RhHfO2(BO3) (Pc) was studied in DFT (r2SCAN), where its volume equals 9.7 A^3/atom.
Within a test of r2SCAN's magnetic order (no splitting calculated), GdScO$_3$ (gadolinium scandium oxide) (Pnma) (remark: not an altermagnet) is found to have a HSE06 mean altermagnetic band splitting of 0.000 eV.
CoSi (cobalt monosilicide) (P2$_1$/c) was studied in DFT (r2SCAN), where its ΔH$_f$ equals -0.46 eV/atom. In experiments on CoSi (P213), the formation enthalpy is -94.59 kJ/mol (298 K, Knudsen effusion mass spectrometry).
Within DFT (r2SCAN), Sr$_2$MgO$_2$(SO$_4$) (Pca2$_1$) is found to have a crystallographic density D$_x$ of 3.73 g/cm3, a ΔE vs. competing phases of 72 meV per atom and a cohesive energy (E$_{coh}$) of 5.10 eV/atom.
Within r2SCAN+rVV10, CoNi$_2$Zn$_2$P$_2$S$_2$ (R3m) is found to have a volume of 15.8 A^3/atom.
Within DFT (r2SCAN), the Mn$_4$ZnGa$_3$(101) surface (P4/mmm) is found to have a surface formation energy of 1.44 J m-2.
the Cd$_3$InCr$_8$AsSe$_3$S$_{12}$(010) surface (Pm) was studied in DFT (r2SCAN) (remark: may be polar), where its surface formation energy equals 0.85 J m-2.
B$_6$As (boron subarsenide) (Pmna) was studied in diffusion Monte Carlo on cohesion (with LDA's fixed nodes, against r2SCAN), where its DMC correction to the cohesive energy equals -0.13 eV/atom.